Computed values

At the AM05 level, CaPbPBr (Pmm2, #25) shows a volume of 38.6 Å³ per atom.
At the DFT-PBE level, Mg₂ZrTiO₆ (I4/m, #87) shows a formation energy of -2.75 eV per atom.
At the PET-MAD-S 1.6 (machine-learned potential) level, MgSnN₂ (magnesium tin nitride) (R3m, #160) (remark: without LO-TO splitting) shows a highest zone-center phonon of 697 cm⁻¹.
According to SevenNet-l3i5 (machine-learned potential), AgSn2AsBr2 (P-6m2) has a formation energy of -0.30 eV per atom.
According to DFT (LDA), InB₂N₂P (P3m1, #156) (remark: doubtful: it includes the strain energy of another functional's geometry) has a formation energy of -0.63 eV per atom.
According to PET-OMat-S+D3(BJ) (machine-learned potential), anatase-type zirconia (I4₁/amd, #141) (-1.5% uniaxial strain along [001]) has a volume of 14.3 Å³ per atom. As measured, unstrained ZrO2 (P21/c) has a volume of 11.72 Å³/atom (diffraction).
At the DFT-PBE level, Hg₂Zn₅S₆Se (R3m, #160) shows a volume of 22.4 Å³ per atom.
At the DFT-r2SCAN level, an ultrathin sheet of CdPSe₃ (+2% biaxial strain in its plane) (remark: doubtful) shows an energy relative to the unstrained cell of 6.065 meV/atom and a mean in-plane stress, positive in tension of 1.363 N/m.
At the PBE+D4 level, Li₂O (lithium oxide) (Fm-3m, #225) shows a bulk modulus of 82 GPa. When Li2O (Fm-3m) is measured, the bulk modulus is 82 GPa (300 K, from elastic constants by inelastic neutron scattering).
At the PBEsol+D3(BJ)+U level, ordered Zn₀.₅Cd₀.₅Te (P-4m2, #115) (+2.4% biaxial strain in the (001) plane) shows an energy relative to the unstrained cell of 5.142 meV/atom and a mean in-plane stress, positive in tension of 1.125 GPa.
At the DFT-PBEsol level, KVS₂ (R3m, #160) shows a volume of 19.9 Å³ per atom.
According to DFT-PBE, olivine lithium manganese phosphate (-2.4% biaxial strain in the (001) plane) (remark: doubtful) has an electron effective mass of 4.20 electron masses.
At the DFT-PBE level, PbAl₂SnO₆ (R3, #146) shows a volume of 11.3 Å³ per atom.
At the WC level, Si2CGe (P-4m2) shows a density of states within about 0.2 eV of the Fermi level of 0.204 states/eV per atom.
At the GLLB-SC level, rhombohedral Al4C3 (R-3m) (-1.6% biaxial strain in the (0001) plane) shows a hole mass (harmonic mean over directions) of 0.768 m_e.
According to DFT-r2SCAN, Au₂In₆Sn (P-3m1, #164) (-1.2% biaxial strain in the (0001) plane) has a volume of 25.5 Å³ per atom.
At the DFT-PBEsol level, Co2Mg11 (I-43m) shows a formation energy of 0.06 eV per atom.
At the HSE06@PBE level, MgZnW2O8 (P2) (+2.4% uniaxial strain along [001]) shows a calculated smallest direct gap of 5.003 eV.
According to PW91, MoTaAs₃ (C2/m, #12) (+0.5% uniaxial strain along [100]) has a density of states within about 0.2 eV of the Fermi level of 0.434 states/eV per atom.
At the r2SCAN+D4 level, Al₄PAs₂Sb (R3m, #160) shows a volume of 23.6 Å³ per atom.
At the DFT-PBEsol level, TiMoN₂ (P4/mmm, #123) shows a density of states at the Fermi level of 0.550 states/eV per atom and a mean Fermi velocity of 5.642 10⁵ m/s.
At the rigid-ion Morse (force field) level, TiGe3O8 (C2/m) (+2% biaxial strain in the (010) plane, other dimensions held) shows an energy relative to the unstrained cell of 13.03 meV/atom and a mean in-plane stress, positive in tension of 10.12 GPa.
According to DFT-PBEsol, GdGa (Cmcm, #63) has a longest distance from Gd to its first shell of neighbours of 3.162 Å.
At the DFT-PBE level, KNbO₃ (potassium niobate) (Amm2, #38) (+1.5% shear strain between [001] and [010]) shows a static dielectric constant of 341.1. When unstrained KNbO3 (perovskite, Amm2) is measured, the static permittivity is 700 (298 K).
At the DFT-r2SCAN level, Al3NO3 (R-3m) shows a calculated smallest direct gap of 4.926 eV.
At the DFT-PBE level, AuSbS2 (C2/c) shows a density of 5.254 g/cm³, a mean distance to the nearest neighbour of 2.382 Å, a lattice constant a of 16.50 Å, a lattice constant b of 4.674 Å, a lattice constant c of 12.64 Å and a β of the conventional cell of 96.81 °.
At the rev-vdW-DF2 level, ordered Sn₀.₅Ge₀.₅Se (Pmn2₁, #31) (Pm order with 100% unlike pairs) shows an energy relative to the Pmc21 order of 1.675 meV/atom.
According to DFT-PBEsol, Cs₂Pb₂Cl₃I₃ (Pmm2, #25) (at 1 GPa) has a hole mass (harmonic mean over directions) of 0.235 m_e.
At the DFT-PBE level, Sc2GaN3 (C2/m) (-2% uniaxial strain along [100]) shows a lattice constant a of 15.86 Å, a lattice constant b of 3.143 Å, a lattice constant c of 5.488 Å, a density of 5.129 g/cm³, a mean distance to the nearest neighbour of 2.170 Å and a shortest distance from Ga to its first shell of neighbours of 2.121 Å.
According to PBEsol+D3(BJ), S (P3221) has a calculated smallest direct gap of 1.597 eV.
According to DFT-PBE, CaSnF6 (R-3) (on the lattice of CdSnF6) has a mean distance to the nearest neighbour of 2.032 Å and a mean distance from the Ca site to its 6 nearest neighbours of 2.267 Å.
At the SCAN level, NbWMo (P3m1) (-1% biaxial strain in the (0001) plane) (remark: doubtful: the average over energy may be far from the value at the Fermi level itself, and can even change the other way) shows a density of states within about 0.2 eV of the Fermi level of 0.464 states/eV per atom.